orthorhombic W3GeSi5 (space group Fmm2), at 8 gigapascals by LDA -> electronic density of states near the Fermi level (within about 0.2 eV) 0.088 states/eV per atom
orthorhombic ScB3N4 (space group Pmm2) by LDA (remark: doubtful: it includes the strain energy of another functional's geometry) -> formation enthalpy -0.72 eV per atom
orthorhombic PbHg4S5 (space group Imm2), -1% (100) biaxial strain by LDA -> electron effective mass 0.35 m0
monoclinic ordered Hf0.125Ti0.875Si (space group Pm) by PET-OMat-S (machine-learned potential) -> bulk modulus K 145 GPa
ilmenite-type LiNbO3 (space group R-3) by PBE (remark: doubtful: it includes the strain energy of another functional's geometry) -> energy difference ΔE with respect to the C2/c phase -16.12 meV/atom
rhombohedral Bi2Te2Se (space group R3m), -1.6% [1-100] uniaxial strain by PET-OMat-S+D3(BJ) (machine-learned potential) -> volume 31.9 Å3/atom
ordered WSe1.5S0.5, two-dimensional structure, +4.8% equibiaxial in-plane strain by PBEsol (remark: doubtful) -> CBM depth below vacuum 4.27 eV
In2AlN3 (space group P-3m1), at 2 GPa by HSE06@PBE -> calculated Eg (direct) 2.019 eV
MoSe2, two-dimensional structure, +1.5% equibiaxial in-plane strain by Stillinger-Weber (force field) -> E_strain 5.813 meV/atom, mean in-plane 2D stress (positive = tensile) 1.899 N/m
cubic Sn4C3Ge (space group P-43m) by PW91 (remark: doubtful: it includes the strain energy of another functional's geometry) -> formation enthalpy 0.79 eV per atom
brannerite-type ThTi2O6 by LAK -> hole effective mass mh* harmonically averaged over directions 1.310 m0
α-CsPbI3 (space group Pm-3m), at 3 gigapascals by r²SCAN -> calculated band-gap energy 1.28 eV
delta′-Ti2N, +0.75% (001) biaxial strain by GFN1-xTB (tight binding) -> E_strain 0.902 meV/atom, avg. in-plane stress (+ = tension) 1.484 GPa
tetragonal Ba2Hf2O5S (space group I4/mmm) by SevenNet-0 (machine-learned potential) -> stiffness matrix element C44 63.71 GPa, Hill-averaged Poisson ratio 0.263, longitudinal wave speed cL in a polycrystal 5.767 km/s, speed of sound (shear waves, polycrystal) 3.270 km/s, ΘD (elastic) 425.7 K
tetragonal CdSbAlS4 (space group I-4), at 1.5 gigapascals by WC -> calculated Eg (direct) 1.290 eV
tetragonal BiCuSeO (space group P4/nmm) by r²SCAN -> lowest q = 0 optical phonon frequency ν_opt (minus sign if imaginary) 42.45 cm⁻¹
tetragonal LaBiAl2O6 (space group P4/mmm) by r²SCAN (remark: doubtful) -> hole effective mass mh* harmonically averaged over directions 1.227 m0
cubic FeCoAgPb (space group F-43m) by CHGNet 0.3.0 (machine-learned potential) -> volume 16.8 Å3/atom
tetragonal Ba2RuTaO6 (space group P4/mmm), +1% (001) biaxial strain by PBEsol -> electronic density of states near the Fermi level (within about 0.2 eV) 0.302 states/eV per atom, spin polarisation near the Fermi level -34.22 %, maximum local spin moment 0.853 Bohr magnetons, E_strain 3.320 meV/atom, avg. in-plane stress (+ = tension) 4.016 GPa
MgCd3S2Se2 (space group P3m1) by r²SCAN -> calculated Eg (direct) 1.405 eV
B2 TiCu (space group Pm-3m), initially CsCl-type by PBE -> volume 14.7 Å3/atom [experiment: TiCu (P4/mmm): volume = 14.08 Å³/atom (diffraction)]
tetragonal Pb2SnTi3O9 (space group P4/mmm), at 2 gigapascals by PBE -> volume 12.3 Å3/atom
rhombohedral Nb3V3Fe2 (space group R3m), using the Nb3V3Ru2 cell parameters by vdW-DF-cx -> electronic density of states near the Fermi level (within about 0.2 eV) 0.900 states/eV per atom
monoclinic ordered Al0.5Ga1.5O3 (space group Cm), +1% (010) biaxial strain by PET-OMAD-S (machine-learned potential) -> volume 10.4 Å3/atom
orthorhombic K2S3 (space group Cmc2_1), +1.5% (001) biaxial strain by WC -> volume 26.7 Å3/atom [experiment: unstrained K2S3 (Cmc21): volume = 27.08 Å³/atom (diffraction)]
Y2ScInN4 (space group R3m) by PBEsol -> stiffness matrix element C13 95.24 GPa, stiffness matrix element C33 340.1 GPa, stiffness matrix element C44 95.38 GPa
tetragonal Cu2Co3Ni3 (space group P4mm) by EAM (force field) -> volume 11.2 Å3/atom
tetragonal Na3ScF2Cl4 (space group I4/mmm) by r²SCAN (remark: doubtful) -> electron effective mass 2.56 m0
CuGaAsCl (space group Cc), +1.5% uniaxial strain along [010] by PBE -> maximum first-shell bond length around chlorine 2.615 Å, average Poisson strain -0.504 %
FeSi-type RuSi (space group P213) by PBE -> bulk modulus K 206 GPa
4H-SiC, input structure in space group P63mc by MEAM (force field) -> energy difference ΔE with respect to the R3m phase 2.59 meV/atom
tetragonal TaVN (space group P4/nmm) by PBEsol -> resistivity–mean free path product in the basal plane 8.618 10⁻¹⁶ Ω m², ρλ product along [001] 21.81 10⁻¹⁶ Ω m², Hill-averaged Poisson ratio 0.268, longitudinal wave speed cL in a polycrystal 6.609 km/s, speed of sound (shear waves, polycrystal) 3.719 km/s, ΘD (elastic) 547.8 K